Simulation summary

rev-vdW-DF2 gives 2H-WSe2 [P63/mmc] (+2.25% shear strain between [1-100] and [11-20]) a hole mass (harmonic mean over directions) of 0.896 m_e, a median energy of the optical transitions of 3.995 eV, an energy relative to the unstrained cell of 2.500 meV/atom and a shear stress of 1.725 GPa. In experiments on WSe2 (single layer, P63/mmc), the hole mass is 0.54 m_e (monolayer, film, ARPES).
HSE06 hybrid DFT predicts that hexagonal WC [P-6m2] (-1.2% uniaxial strain along [1-100]) has a calculated band gap of 0.0 eV. When unstrained WC (P-6m2) is measured, the band gap is 0 eV (a metal, no gap).
HSE06 hybrid DFT gives BaMgSeSO8 [No. 146] a calculated band gap of 6.5 eV.
r2SCAN meta-GGA gives Rb2SnPbAsBi [No. 6] a volume of 38 Å³ per atom.
r2SCAN meta-GGA gives potassium sodium uranium fluoride (K2NaUF6) [No. 225] a magnetic moment of 0.3 μB per atom.
HSE06 hybrid DFT gives KLiTeBr4Cl2 [No. 5] an electron effective mass of 1.15 electron masses.
HSE06 hybrid DFT gives LaY3Hf4O14 [R-3m] (-1.5% biaxial strain in the (0001) plane) a calculated band gap of 5.2 eV.
DFT (PBEsol) gives Cs2PbF2Br4 [No. 12] (remark: doubtful) a hole mass (harmonic mean over directions) of 1.105 m_e.
HISS predicts that a two-dimensional (2D) nanosheet of NpTeO5 has an ionization energy of 8.7 eV.
DFT (PBEsol) predicts that calcium nickel oxide (CaNiO2) [No. 123] has a refractive index at 193 nm of 1.740 and an extinction coefficient at 193 nm of 0.818.
r2SCAN meta-GGA gives Sc2Ir3In2 [R3m] a volume of 18 Å³ per atom.
LMBJ gives perovskite KTO ((110) biaxial strain, ε = -1%) (remark: doubtful) a hole mass (harmonic mean over directions) of 1.721 m_e.
PET-MAD-S 1.6 (machine-learned potential) gives indium phosphide (In4P) [No. 164] a bulk modulus of 43 GPa.
HSE06 hybrid DFT predicts that Ba2MnO3 [P-3m1] has a largest spin moment on one atom of 4.597 μB.
OFR2 gives zinc magnesium selenide (ZnMgSe2) [No. 26] (remark: doubtful: it includes the strain energy of another functional's geometry) a formation energy of -1.0 eV per atom.
DFT (PBEsol) gives ZnP2 [Pna21] (at 10 GPa) a hole mass (harmonic mean over directions) of 0.356 m_e. When ZnP2 (P21/c) at ambient pressure is measured, the hole mass is 4.27 m_e (along a, exciton reflectivity and transmission spectra).